First-principles data

crystal & space group & system & measured & functional & remark & result \\
\hline
CrMoN2 & P-3m1 & - & - & MACE-MPA-0 (machine-learned potential) & without LO-TO splitting & ω$_{max}$(Γ) 593 cm-1 \\
Pb$_{2}$FeTaO$_{6}$ (lead iron tantalate) & Fm$\bar{3}$m, #225 & +3% uniaxial strain along [111], other dimensions held & - & DFT (PBEsol) & not the ground state; doubtful: the cells may be in different spin or electronic states, so their differences needn't come from the stated change & energy relative to the unstrained structure 0.956 meV per atom \\
ZrWTi$_{2}$Si$_{4}$ & Pmm2, #25 & - & - & r²SCAN+rVV10 & doubtful: it includes the strain energy of another functional's geometry & ΔE$_{f}$ -0.37 eV atom⁻¹ \\
CaMgPt$_{6}$O$_{8}$ & Pm$\bar{3}$, #200 & - & - & DFT (PBEsol) & - & ΔE$_{f}$ -1.03 eV atom⁻¹ \\
YSc2AlN4 & I-4m2 & +1.5% biaxial strain in the (001) plane, other dimensions held & - & DFT (PBEsol) & - & hole conductivity effective mass (directional harmonic mean) 0.381 m_e; energy relative to the unstrained structure 6.903 meV per atom; mean in-plane stress σ$_{∥}$ (positive = tensile) 6.394 GPa \\
Ru2CoCu & Pmmm & +3% biaxial strain in the (001) plane, other dimensions held & - & DFT (PBE) & doubtful & electronic density of states near the Fermi level (within about 0.2 eV) 1.467 states/eV per atom; avg. Fermi velocity v$_{F}$ 2.806 10⁵ m/s \\
1T-tin disulfide & - & - & smallest direct gap = 2.88 eV (CdI2 type (C6), direct transition, optical absorption) & DFT-LDA & - & calculated smallest valence-to-conduction band gap at the same k-point 1.343 eV \\
ordered Hf$_{0.5}$Zr$_{0.25}$Ti$_{0.25}$Si & Pm, #6 & +0.8% biaxial strain in the (010) plane & - & r2SCAN meta-GGA & - & electronic density of states near the Fermi level (within about 0.2 eV) 0.245 states/eV per atom; energy relative to the unstrained structure 1.956 meV per atom; mean in-plane stress σ$_{∥}$ (positive = tensile) 2.292 GPa \\
ordered Al$_{2}$Mg$_{0.5}$Zn$_{0.5}$O$_{4}$ & F$\bar{4}$3m, #216 & -1% biaxial strain in the (111) plane & - & SevenNet-l3i5 (machine-learned potential) & - & V/N 9.6 Å3/atom \\
Zr2GeSiO8 & Cmm2 & - & - & HSE03 & - & calculated smallest valence-to-conduction band gap at the same k-point 4.040 eV \\
Mn$_{2}$OTe & P3m1, #156 & - & - & MACE-MPA-0 (machine-learned potential) & doubtful: it relaxed to a cell whose proportions differ from the given one's by over 8% & G$_{VRH}$ 11.54 GPa; isotropic Young's modulus in the Voigt–Reuss–Hill (VRH) scheme 32.14 GPa; stiffness matrix element C11 60.41 GPa; stiffness matrix element C12 32.61 GPa; stiffness matrix element C13 41.19 GPa; stiffness matrix element C33 126.5 GPa \\
PtPdFe$_{2}$ & Pmmm, #47 & - & - & WC & - & electronic density of states near the Fermi level (within about 0.2 eV) 0.680 states/eV per atom; avg. Fermi velocity v$_{F}$ 4.276 10⁵ m/s; spin polarization around the Fermi energy -48.44 %; largest on-site spin moment 2.982 μ_B \\
CsCl-type ScAl & - & -1.2% biaxial strain in the (001) plane & - & DFT-LDA & doubtful: differences from other cells or methods may come from unequal k-meshes, smearings or other settings & lowest optical-branch frequency at the BZ center (negative for an imaginary mode) 297.4 cm-1 \\
AlB$_{3}$N$_{4}$ & C2/m, #12 & - & - & r²SCAN+D3(BJ) & - & a-axis lattice constant 26.99 Å; unit-cell parameter b 2.590 Å; lattice parameter c 4.447 Å; ρ 2.468 g/cc; mean NN distance 1.501 Å; β (conventional cell) 92.35 degrees \\
CaTl2Si2 & P4mm & - & - & DFT (PBE) & doubtful & electronic density of states near the Fermi level (within about 0.2 eV) 0.272 states/eV per atom \\
SbAsV2O8 & P1 & - & - & DFT-LDA & - & V/N 11.2 Å3/atom \\
AgCu$_{5}$Cl$_{6}$ & P3m1, #156 & +1.5% uniaxial strain along [11-20], other dimensions held & - & DFT-LDA & - & energy relative to the unstrained structure 0.730 meV per atom; applied uniaxial stress (σ > 0 for tension) 1.117 GPa \\
Y$_{2}$Sc$_{3}$N$_{5}$ & C2/m, #12 & +1.2% shear strain between [001] and [010] & - & DFT (PBE) & doubtful: the gap is so narrow that the bands may be crossed or inverted & calculated smallest valence-to-conduction band gap at the same k-point 0.669 eV \\
LaBiSc2O6 & P3m1 & - & - & DFT (PBE) & - & average electron effective mass 0.62 m_e \\
KGaF$_{4}$ (potassium tetrafluorogallate) & I$\bar{4}$m2, #119 & - & - & DFT (PBE) & without LO-TO splitting & ω$_{max}$(Γ) 590 cm-1 \\
In3ScO6 & R3 & -1.5% biaxial strain in the (0001) plane & - & DFT (PBEsol) & - & strain component in the direction normal to (0001) 1.636 % \\
TaNbO2S2 & Cm & +2.4% biaxial strain in the (100) plane & - & rev-vdW-DF2 & - & electronic density of states near the Fermi level (within about 0.2 eV) 0.436 states/eV per atom \\
RbCuMnS$_{2}$ & I$\bar{4}$m2, #119 & - & - & vdW-DF-cx & - & magnetic moment per atom 0.00 Bohr magnetons per atom \\
ordered GaP$_{0.5}$As$_{0.5}$ & Cm, #8 & -2% biaxial strain in the (100) plane & - & r2SCAN meta-GGA & - & first-shell P bond distance (max.) 2.361 Å; strain component in the direction normal to (100) 1.137 % \\
Cd2Cu2S3Se & Cm & - & - & DFT (PBEsol) & - & electronic density of states near the Fermi level (within about 0.2 eV) 0.515 states/eV per atom \\
Hf3ZrO8 & Pmm2 & - & - & DFT-LDA & - & calculated band-gap energy 4.32 eV \\
Pb$_{2}$SnTiO$_{6}$ & P4/mmm, #123 & - & - & DFT (PBE) & doubtful & average electron effective mass 0.76 m_e \\
Fe$_{3}$Co$_{2}$Pt & P$\bar{3}$m1, #164 & - & - & DFT (PBE) & - & magnetic moment per atom 2.10 Bohr magnetons per atom \\
EuNi$_{2}$Ge$_{2}$ & I4/mmm, #139 & -0.5% uniaxial strain along [110] & - & DFT (PBE) & - & average strain perpendicular to the loading direction 0.172 % \\
GeSb$_{2}$SeTe$_{3}$ & - & two-dimensional crystal, +3.6% uniaxial strain in its plane, at right angles to a shortest lattice vector, other dimensions held & - & DFT (PBE) & - & energy relative to the unstrained structure 6.931 meV per atom; in-plane uniaxial stress (+ tensile, − compressive) 2.744 N/m \\
WCl$_{6}$ (tungsten hexachloride) & Im$\bar{3}$m, #229 & - & WCl6 (R-3): volume = 25.50 Å³/atom (diffraction) & r²SCAN+rVV10 & - & V/N 34.0 Å3/atom \\
ordered Al$_{0.5}$Ga$_{0.5}$As & P4/mmm, #123 & - & - & DFT (PBEsol) & - & electronic density of states near the Fermi level (within about 0.2 eV) 0.496 states/eV per atom; avg. Fermi velocity v$_{F}$ 6.994 10⁵ m/s; G$_{VRH}$ 22.66 GPa; isotropic Young's modulus in the Voigt–Reuss–Hill (VRH) scheme 62.54 GPa; stiffness matrix element C11 122.3 GPa; stiffness matrix element C12 91.07 GPa \\